Calculated properties

Calculations on InPd₂La (#194) (at 8 GPa) with MS2 (remark: doubtful: the average over energy may be far from the value at the Fermi level itself, and can even change the other way) yield a N(E) within ~0.2 eV of E_F of 0.494 states/eV per atom.

With LDA, we obtain for Ca₂SbVO₆ (#87) a N(E) within ~0.2 eV of E_F of 0.566 states/eV per atom, a spin polarisation near the Fermi level of 79.95 % and a maximum local spin moment of 1.296 μB.

Calculations on full-Heusler Co₂FeSi with r2SCAN (remark: doubtful) yield a N(E) within ~0.2 eV of E_F of 0.203 states/eV per atom and a spin polarisation near the Fermi level of 38.06 %.

Calculations on L12 Fe3Ni (Pm-3m) (on the lattice of Fe3Pt) with LDA (remark: doubtful) yield a N(E) within ~0.2 eV of E_F of 1.642 states/eV per atom and a spin polarisation near the Fermi level of 23.44 %.

With PBE+D3(BJ), we obtain for NbLaS₄ (#8) (remark: doubtful) a N(E) within ~0.2 eV of E_F of 0.278 states/eV per atom.

Calculations on Pt₃ScB (#221) (on the lattice of ScRh3B) with PBE (remark: doubtful: the average over energy may be far from the value at the Fermi level itself, and can even change the other way) yield a N(E) within ~0.2 eV of E_F of 0.635 states/eV per atom.

Calculations on TiWO₄ (#65) (+3% uniaxial strain along [001], other dimensions held) with PBE yield a N(E) within ~0.2 eV of E_F of 0.705 states/eV per atom, a strain energy of 11.81 meV atom⁻¹ and a uniaxial stress σ (positive in tension) of 9.853 GPa.

With r2SCAN, we obtain for Hf₂Pb₃C₃Sn₂ (#160) (at 2 GPa) a N(E) within ~0.2 eV of E_F of 0.466 states/eV per atom.

With RPBE, we obtain for TlZnScC₂ (#115) (remark: doubtful) a N(E) within ~0.2 eV of E_F of 0.266 states/eV per atom.

With optB88-vdW, we obtain for SnSi₄C₃Ge₂ (#160) a N(E) within ~0.2 eV of E_F of 0.149 states/eV per atom.

Calculations on CoNiSi₄ (#166) (on the lattice of RuCoSi4) with LDA yield a N(E) within ~0.2 eV of E_F of 0.219 states/eV per atom.

With PBEsol, we obtain for NbHf₂N₃ (#139) (+1.2% uniaxial strain along [001]) a N(E) within ~0.2 eV of E_F of 0.342 states/eV per atom, a strain energy of 2.715 meV atom⁻¹ and a uniaxial stress σ (positive in tension) of 6.457 GPa.

Calculations on Al₂CuAg (#99) (on the lattice of AgCuIn2) with r2SCAN yield a N(E) within ~0.2 eV of E_F of 0.399 states/eV per atom.

Calculations on Co₂Fe₂N (#123) (+0.8% biaxial strain in the (001) plane) with r2SCAN yield a N(E) within ~0.2 eV of E_F of 0.682 states/eV per atom, a spin polarisation near the Fermi level of -70.79 % and a maximum local spin moment of 2.786 μB.

Calculations on Te (#221) (+1.12% shear strain between [100] and [001]) with revPBE yield a N(E) within ~0.2 eV of E_F of 0.538 states/eV per atom and an average band velocity magnitude at E_F of 16.12 10⁵ m/s.

As measured, RuSrO3 (Pnma) has an ordered moment of 1.4 μB (for Ru, at a low temperature, by neutron diffraction, on a powder). Calculations on cubic RuSrO₃ with r2SCAN yield a N(E) within ~0.2 eV of E_F of 0.230 states/eV per atom, a spin polarisation near the Fermi level of -63.05 % and a maximum local spin moment of 1.458 μB.

With PBE, we obtain for Sn₂CuAg₅ (#25) (-2.4% uniaxial strain along [100]) a N(E) within ~0.2 eV of E_F of 0.291 states/eV per atom, a strain energy of 2.223 meV atom⁻¹ and a uniaxial stress σ (positive in tension) of -1.594 GPa.

With PBEsol+SOC, we obtain for InSe (#225) (on the lattice of InTe) a N(E) within ~0.2 eV of E_F of 0.651 states/eV per atom and an average band velocity magnitude at E_F of 6.573 10⁵ m/s.

Calculations on HgMnTe₂ (#160) with LDA (remark: not the ground state; doubtful) yield a N(E) within ~0.2 eV of E_F of 0.129 states/eV per atom and a spin polarisation near the Fermi level of -15.39 %.

Calculations on Pt₃SnS₄ (#47) with LDA yield a N(E) within ~0.2 eV of E_F of 0.188 states/eV per atom.

With SCAN, we obtain for InLi₃ (#225) (on the lattice of Li3Cd) a N(E) within ~0.2 eV of E_F of 0.377 states/eV per atom and an average band velocity magnitude at E_F of 8.934 10⁵ m/s.

Calculations on AlGaMn₄C₂ (#187) with PBEsol yield a N(E) within ~0.2 eV of E_F of 0.630 states/eV per atom, a spin polarisation near the Fermi level of -19.82 % and a maximum local spin moment of 1.714 μB.

Calculations on MoNb₂Zr₂C₅ (#166) (+3% biaxial strain in the (11-20) plane) with r2SCAN yield a N(E) within ~0.2 eV of E_F of 0.350 states/eV per atom, a strain energy of 35.89 meV atom⁻¹ and an average in-plane stress (σ_xx + σ_yy)/2 (tensile > 0) of 15.88 GPa.

Calculations on MnS (P63/mmc) (at 5 GPa) with PBE (remark: doubtful) yield a N(E) within ~0.2 eV of E_F of 0.208 states/eV per atom.

With LDA, we obtain for a 2D sheet of ReWO₆ a N(E) within ~0.2 eV of E_F of 0.251 states/eV per atom.

Calculations on Nb₄Se₃ (#166) (on the lattice of Bi4Se3) with PBE yield a N(E) within ~0.2 eV of E_F of 0.525 states/eV per atom.

Calculations on Al₅W₃ (#47) with r2SCAN yield a N(E) within ~0.2 eV of E_F of 0.462 states/eV per atom.

Calculations on Na₃SbAs₂Cl₂ (#42) (at 1.5 GPa) with WC yield a N(E) within ~0.2 eV of E_F of 0.371 states/eV per atom.

With revPBE, we obtain for CoNi2Cu2 (I4/mmm) a N(E) within ~0.2 eV of E_F of 1.296 states/eV per atom, a spin polarisation near the Fermi level of -72.35 % and a maximum local spin moment of 1.762 μB.

With LDA, we obtain for ScSbSe₂Te (#160) (+0.8% biaxial strain in the (0001) plane) (remark: doubtful) a N(E) within ~0.2 eV of E_F of 0.115 states/eV per atom.

Calculations on TiW (Cmmm) (-1.5% uniaxial strain along [010]) with PBE yield a N(E) within ~0.2 eV of E_F of 1.414 states/eV per atom, an average band velocity magnitude at E_F of 3.945 10⁵ m/s, a strain energy of 2.919 meV atom⁻¹ and a uniaxial stress σ (positive in tension) of -3.570 GPa.

With PBE, we obtain for a 2D sheet of GeIn₂S₂Te₂ a N(E) within ~0.2 eV of E_F of 0.209 states/eV per atom.